DFT results

| Crystal | Space group | Case | Theory | Result | lab value |
|---|---|---|---|---|---|
| SnHfS4 | P3m1, no. 156 | - | PBE+D3(BJ) | a 3.632 Å; c-axis lattice parameter 11.68 Å | - |
| rutile SnO2 | - | nitrogen at the oxygen position (N_{O}), substituted fraction x = 1/32 | DFT (r2SCAN) | a 4.769 Å; c-axis lattice parameter 3.204 Å; doped-site bond distance d_avg, averaged over the 3 nearest neighbours 2.109 Å; atomic volume change ΔΩ/Ω_0 0.516 % | - |
| Zn2CdMg3O6 | P3m1, no. 156 | aluminum at the zinc position (Al_{Zn}) (site 1 of 2), substituted fraction x = 1/6 | DFT-LDA | a 3.262 Å; c-axis lattice parameter 15.74 Å; doped-site bond distance d_avg, averaged over the 4 nearest neighbours 1.801 Å; atomic volume change ΔΩ/Ω_0 -0.337 % | - |
| MgNaAs | P4/nmm, no. 129 | - | DFT (PBEsol) | a 4.378 Å; c-axis lattice parameter 7.120 Å; crystal density 2.974 g cm⁻³; avg. NN distance r_NN 2.775 Å; shortest interatomic distance 2.683 Å | a = 4.417, c = 7.13 Å (diffraction) |
| SnGe2Si3N8 | Pm, no. 6 | bismuth at the germanium position (Bi_{Ge}) (site 1 of 2), substituted fraction x = 1/4 | DFT (PBEsol) | a 7.925 Å; unit-cell edge length b 3.091 Å; c-axis lattice parameter 7.925 Å; doped-site bond distance d_avg, averaged over the 4 nearest neighbours 2.152 Å; atomic volume change ΔΩ/Ω_0 3.196 % | - |
| MgZnSe2 | P4/mmm | - | DFT (PBE) | a 3.848 Å; c-axis lattice parameter 5.446 Å; crystal density 5.099 g cm⁻³; avg. NN distance r_NN 2.721 Å; shortest interatomic distance 2.721 Å | - |
| Ba2S3 | I41md, no. 109 | - | DFT (PBE) | a 6.098 Å; c-axis lattice parameter 16.14 Å | a = 6.112, c = 15.95 Å (experimental cell quoted from ICSD 70058) |
| GaInPAs | R3m, no. 160 | germanium at the phosphorus position (Ge_{P}), substituted fraction x = 1/7 | DFT (PBE) | a 4.144 Å; c-axis lattice parameter 20.44 Å; doped-site bond distance d_avg, averaged over the 4 nearest neighbours 2.556 Å; atomic volume change ΔΩ/Ω_0 1.026 % | - |
| W3TaS4Se4 | P3m1, no. 156 | - | PBE+D3(BJ) | a 3.252 Å; c-axis lattice parameter 24.84 Å | - |
| InSb3Se3Te3 | Pm, no. 6 | - | PBE+D3(BJ) | a 7.137 Å; unit-cell edge length b 4.150 Å; c-axis lattice parameter 9.807 Å; crystal density 6.443 g cm⁻³; avg. NN distance r_NN 2.858 Å; angle between the a and c axes of the conventional cell 102.6 ° | - |
| Al3CuCoRu | Amm2, no. 38 | - | DFT (PBE) | a 3.001 Å; unit-cell edge length b 4.127 Å; c-axis lattice parameter 12.45 Å; crystal density 6.560 g cm⁻³; avg. NN distance r_NN 2.519 Å; shortest interatomic distance 2.467 Å | - |
| Ge2SiN4 | I-42d, no. 122 | gallium at the germanium position (Ga_{Ge}), substituted fraction x = 1/8 | DFT (r2SCAN) | a 6.753 Å; c-axis lattice parameter 6.614 Å; doped-site bond distance d_avg, averaged over the 4 nearest neighbours 1.914 Å; atomic volume change ΔΩ/Ω_0 0.847 % | - |
| Au | I4/mmm | Zn substituting for Au, under +1.6% of biaxial strain in the (001) plane, 1 in 27 | DFT (PBEsol) | a 2.931 Å; c-axis lattice parameter 3.922 Å; doped-site bond distance d_avg, averaged over the 12 nearest neighbours 2.848 Å; atomic volume change ΔΩ/Ω_0 -0.973 % | - |
| BiSbSeTe2 | R3m, no. 160 | - | PBE+D3(BJ) | a 4.237 Å; c-axis lattice parameter 29.44 Å; crystal density 7.237 g cm⁻³; avg. NN distance r_NN 3.012 Å; mean interlayer d-spacing 9.812 Å | - |
| PtIr3Cu6 | P-6m2, no. 187 | - | DFT (PBEsol) | a 2.648 Å; c-axis lattice parameter 21.18 Å | - |
| zircon-type ScPO4 | I41/amd, no. 141 | - | DFT (PBEsol) | a 6.585 Å; c-axis lattice parameter 5.787 Å; crystal density 3.704 g cm⁻³; avg. NN distance r_NN 1.646 Å; average distance between P and its 4 nearest neighbours 1.545 Å | a = 6.578, c = 5.79 Å (tetragonal), density 3.7 g/cm³ (tetragonal) |